Computed values

Compound; Space group; Case; Theory; Remark; Result; observed
Sc5Ga2O2 (1 2 1) surface; Imma; -; r2SCAN meta-GGA; -; specific surface energy 1.18 J/m²; -
ErMnSi; Pnma; -; r²SCAN, for the best-conducting or the mean polarisation; above a zero of ε1 at 0.64 eV that is too damped to count; energy of the first plasmon for the polarisation of highest conductivity or averaged over polarisations 16.25 eV; -
InS (11-20) surface; P3m1; -; r²SCAN+rVV10; perhaps lowered by a distortion; specific surface energy 0.40 J/m²; -
Mg2TeSe; R3m; -; Boltzmann equation in r²SCAN; -; "off-diagonal fraction κ_OD/κ_L at room temperature (BTE, r2SCAN) 0.46 %; highest-to-lowest directional ratio of lattice thermal conductivity κ_l at room temperature obtained by solving the BTE with r2SCAN force constants 1.24; lattice contribution to the thermal conductivity along the least conducting axis at room temperature, calculated by solving the BTE with the r²SCAN functional 11.33 W/m-K; mean relative spectral width of the phonon modes at room temperature from Boltzmann transport theory at the r²SCAN level 0.83 %; κ_l,avg at room temperature (r²SCAN) 13.2 W/m-K"; -
Zn3In2Te6; R3; -; r²SCAN+U; -; magnetic moment per atom 0.00 μB/atom; -
Mg4TeSe3; Pmn21; temperature: 300, mass of: Mg, mass: 112.4; Boltzmann equation in r²SCAN+rVV10, with Mg's mass set to 112.4; -; "κ_l,avg (300 K, BTE, r2SCAN, mass of one element modified) 6.59 W/m-K; lattice thermal conductivity along the most conductive direction at room temperature (BTE, r2SCAN, atomic mass of one element changed) 6.94 W/m-K; κ_lat along the lowest-conductivity axis (T = 300 K, BTE, r²SCAN, mass of one atomic species changed) 6.38 W/m-K; r2SCAN-BTE phonon thermal conductivity anisotropy factor (highest/lowest direction) at room temperature after changing the atomic mass of one element 1.09; direction-averaged κ_L at room temperature without isotope scattering (r2SCAN phonon BTE, modified atomic mass for one element) 6.85 W/m-K; average frequency-normalised phonon broadening at room temperature from Boltzmann transport in r2SCAN with a modified mass for one element 1.29 %"; -
MgGa2Te2S2; P-3m1; -; r²SCAN+rVV10; -; magnetic moment per atom 0.00 μB/atom; -
Hf2(CN2)N2; P-3m1; -; r2SCAN meta-GGA; -; "κ_L along a at room temperature (BTE, r2SCAN) 3.79 W/m-K; κ_L along b at room temperature (r2SCAN, phonon BTE) 3.79 W/m-K; c-axis lattice thermal conductivity at room temperature from the Boltzmann transport equation with r2SCAN 3.21 W/m-K; MFP below which phonons contribute 50% of κ_lat at room temperature (r²SCAN, BTE) 9.8 nm; isotropic average of the lattice thermal conductivity tensor at room temperature without isotopic disorder (phonon Boltzmann equation, r2SCAN meta-GGA) 3.60 W/m-K; fractional four-phonon contribution to the inverse lifetime of heat-carrying phonons at room temperature from Boltzmann transport theory at the r2SCAN level 22.2 %"; -
Pd2ThO4; I41/a; -; r2SCAN meta-GGA; -; "volumetric mass density 9.44 g/cm3; cohesive energy 5.71 eV atom⁻¹"; -
Cu6InO8; Fm-3m; -; r2SCAN meta-GGA; -; magnetic moment per atom 0.06 μB/atom; -
Li2ZrN2; P-3m1; -; r²SCAN, from the elastic constants; -; "polycrystalline longitudinal sound velocity 8.36 km s⁻¹; polycrystalline shear wave velocity v_s 5.28 km s⁻¹; Θ_D (elastic) 793 K"; -
ilmenite-type CuVO3; R-3; -; r²SCAN, from the elastic constants; -; "polycrystalline longitudinal sound velocity 6.32 km s⁻¹; polycrystalline shear wave velocity v_s 2.63 km s⁻¹; Θ_D (elastic) 388 K"; -
Pr3SbTe2; C2/m; -; r²SCAN+rVV10; -; cell volume per atom 32.8 Å^3/atom; -
Sc2SiSe; I41/amd; temperature: 600; Boltzmann equation in r²SCAN; -; mean relative spectral width of the phonon modes at 600 K from Boltzmann transport theory at the r²SCAN level 1.44 %; -
θ-Ni2Si; P63/mmc; gap: HSE06, wavelength: 365, period: 100, width: 30, height: 150; Meep, on PBEsol; -; "wire-grid polarizer extinction ratio at 365 nm 22.2 dB; pass-axis transmittance of the wire grid at 365 nm 66 %"; -
Ca6ZrO8; Fm-3m; -; r2SCAN meta-GGA; -; bulk elastic modulus 108 GPa; -
AuAsS; P21/m; -; r²SCAN+rVV10; -; calculated bandgap 0.00 eV; -
Cs2Hf(BO3)2; R-3m; -; HSE06 hybrid DFT; -; calculated bandgap 5.61 eV; -
CaTi(BO3)2; R-3; -; r2SCAN meta-GGA; -; calculated Kane energy parameter of the lowest vertical band-to-band transition 0.28 eV; -
La4Ti3O12; R-3; -; DD-RSH-CAM with spin-orbit coupling; -; calculated bandgap 5.48 eV; band gap 3.95 eV (powder, diffuse reflectance onset)
PrMn2Si2; I4/mmm; -; r2SCAN meta-GGA; -; E_form -0.61 eV atom⁻¹; -
ScCo2Si2 (1 0 5) surface; I4/mmm; nonmagnetic calculation; r2SCAN meta-GGA; -; specific surface energy 2.08 J/m²; -
Pb2La4ICl2; P-3m1; -; linear response in r²SCAN; -; electron-phonon coupling constant λ 0.32; -
MgScTi(PO4)3; R3c; -; r²SCAN+U; -; "volumetric mass density 3.00 g/cm3; energy above the convex hull of competing phases 34 meV per atom"; -
BiIn3S6; P21/m; -; strained cells' levels (r²SCAN, without spin-orbit coupling); -; conduction-band deformation potential 2.3 eV; -
In3AsSe2S; Cm; -; r²SCAN+rVV10; -; cell volume per atom 28.7 Å^3/atom; -
Mg2Al3CrS8; R-3m; -; Boltzmann equation in r²SCAN; -; "off-diagonal fraction κ_OD/κ_L at room temperature (BTE, r2SCAN) 3.45 %; mean relative spectral width of the phonon modes at room temperature from Boltzmann transport theory at the r²SCAN level 1.06 %"; -
Mn5O8 (1 0 0) surface; C2/m; -; r²SCAN+U; -; ionization energy 4.75 eV; -
NaSbS2; C2/m; -; r²SCAN+rVV10; -; cell volume per atom 22.9 Å^3/atom; NaSbS2 (P-1): volume 23.95 Å³/atom (diffraction)
BiZn2VO6; P-1; -; HSE06 hybrid DFT; -; lattice thermal conductivity (LTC) along the highest-LTC direction, HSE06-BTE, 300 K 1.91 W/m-K; -
Cu2HgSiS4 (0 0 1) surface; I-42m; -; r²SCAN+rVV10; -; specific surface energy 0.53 J/m²; -
Hf4CoN2; Cmcm; -; r²SCAN, from the optical spectrum; -; free-carrier plasma energy 3.00 eV; -